Calculated properties

DSH predicts that a neutral vacant H site (VH) (2-fold site) in Sr2H3B5O11 (space group C2) (calculated in a cell of 42 atoms) has a calculated largest gap near E_F of 7.353 eV, a calculated HOMO-LUMO gap of 7.353 eV, a total spin magnetic moment of the cell of 1 μB and a largest on-site spin moment of 0.775 μB.
DD-r²SCANH gives substitutional Cd on the Cu site (CdCu) in CuSiO3 (space group Pmma) (1/8 substitution) (remark: not the ground state) a calculated largest gap near E_F of 5.518 eV, a calculated HOMO-LUMO gap of 5.518 eV, a total spin magnetic moment of the cell of 6.998 μB and a largest on-site spin moment of 0.786 μB. Experimentally, undoped CuSiO3 (dehydrated dioptase, R-3) has a band gap of 3.52 eV (powder, 300 K, UV-VIS reflectance).
HSE06+D3(BJ) predicts that HfSn3S3Se5 (space group P3m1) has a calculated largest gap near E_F of 1.065 eV and a calculated HOMO-LUMO gap of 1.065 eV.
SG4 gives Zr substituting for Ti in K2TiBr4I2 (space group C2/m) (1 in 4) a calculated largest gap near E_F of 1.373 eV and a calculated HOMO-LUMO gap of 1.373 eV.
HSE06 hybrid DFT gives a neutral vacant Cd site (VCd) in Cd2SnO4 (space group C2/m) (calculated in a cell of 28 atoms) (remark: doubtful) a calculated largest gap near E_F of 0.638 eV.
DFT-LDA predicts that Ga5AlP3As3 (space group P3m1) has a calculated largest gap near E_F of 0.773 eV and a calculated HOMO-LUMO gap of 0.773 eV.
GW (G0W0 from r²SCAN) predicts that 4H-SiC has a calculated largest gap near E_F of 3.097 eV and a calculated HOMO-LUMO gap of 3.097 eV. In experiments on SiC (P63mc), the band gap is 3.26 eV (4H, indirect).
HSE06 hybrid DFT gives substitutional S on the P site (SP) (next to 1 Al and 3 In) in In2Al5P2As5 (space group R3m) (with 12.5% sulfur) a calculated largest gap near E_F of 1.293 eV and a calculated HOMO-LUMO gap of 0.000 eV.
TM gives Pd substituting for Sc (site 3 of 3) in B-type Sc2O3 (space group C2/m) (1 in 12) (remark: doubtful) a calculated largest gap near E_F of 0.949 eV. When undoped Sc2O3 (Ia-3) is measured, the band gap is 5.7 eV.
DD-r²SCANH gives a neutral Na interstitial in Cs2NaTlF6 (space group Fm-3m) (40-atom cell) (remark: doubtful) a calculated largest gap near E_F of 5.895 eV, a total spin magnetic moment of the cell of 1 μB and a largest on-site spin moment of 0.135 μB.
r²SCAN+rVV10 predicts that Sr2CoTaO6 (space group Fm-3m) has a calculated largest gap near E_F of 1.707 eV.
rVV10 predicts that a neutral Li interstitial defect (Li_i) in ordered Hf0.25Zr0.75Se2 (space group R-3m) (calculated in a cell of 24 atoms) has a calculated largest gap near E_F of 0.261 eV and a calculated HOMO-LUMO gap of 0.000 eV.
r²SCAN+D3(BJ) predicts that substitutional Sb on the Te site (SbTe) in WMo3Se6Te2 (space group Pmm2) (1/4 substitution) (remark: doubtful: the moment doesn't fit the electron count, so bands are partly filled on this k-mesh) has a calculated largest gap near E_F of 0.608 eV and a calculated HOMO-LUMO gap of 0.000 eV.
DD-PBE0 gives substitutional Ga on the Al site (GaAl) in MgAlNO (space group Pca21) (with 12.5% gallium) a calculated largest gap near E_F of 5.248 eV and a calculated HOMO-LUMO gap of 5.248 eV.
GW (G0W0 from r²SCAN) gives substitutional S on the O site (SO) (site 1 of 7) in PbFe2P4O14 (space group P-1) (1/28 substitution) (remark: not the ground state) a calculated largest gap near E_F of 4.067 eV and a calculated HOMO-LUMO gap of 4.067 eV.
HSE06 hybrid DFT gives orthorhombic CaHfO3 (space group Pnma) a calculated largest gap near E_F of 6.148 eV and a calculated HOMO-LUMO gap of 6.148 eV.
GGA-PBEsol gives a neutral vacant F site (VF) in tavorite-type LiCoSO4F (calculated in a cell of 32 atoms) (remark: doubtful) a calculated largest gap near E_F of 0.394 eV.
rVV10 gives substitutional S on the Br site (SBr) in BaH5O3Br (space group P4/nmm) (1/4 substitution) a calculated largest gap near E_F of 3.440 eV and a calculated HOMO-LUMO gap of 0.241 eV.
HSE06 hybrid DFT gives substitutional Bi on the Zn site (BiZn) (site 3 of 5) in Cd3Zn5S5Se3 (space group Pm) (1/10 substitution) a calculated largest gap near E_F of 0.956 eV, a calculated HOMO-LUMO gap of 0.525 eV, a total spin magnetic moment of the cell of 1 μB and a largest on-site spin moment of 0.316 μB.
PBE0 predicts that a neutral vacant Zn site (VZn) (site 2 of 2) in Cd5Zn2S7 (space group Cm) (calculated in a cell of 28 atoms) (remark: doubtful: the moment doesn't fit the electron count, so bands are partly filled on this k-mesh) has a calculated largest gap near E_F of 1.644 eV, a calculated HOMO-LUMO gap of 0.000 eV, a total spin magnetic moment of the cell of 1.5 μB and a largest on-site spin moment of 0.367 μB.
HSE06 hybrid DFT gives Pb substituting for Sc in Li2YScSe4 (space group P2/m) (1 in 4) a calculated largest gap near E_F of 1.727 eV and a calculated HOMO-LUMO gap of 0.000 eV.
HSE06 hybrid DFT predicts that Ca6Sn2O (space group Fm-3m) has a calculated largest gap near E_F of 0.670 eV and a calculated HOMO-LUMO gap of 0.670 eV.
GGA-PBEsol predicts that the neutral Co self-interstitial (Co_i) in BaOsCoO6 (space group P312) (calculated in a cell of 27 atoms) has a calculated largest gap near E_F of 0.322 eV and a calculated HOMO-LUMO gap of 0.322 eV.
r²SCAN-L predicts that Y15RuO24 (space group R-3) has a calculated largest gap near E_F of 1.604 eV and a calculated HOMO-LUMO gap of 0.000 eV.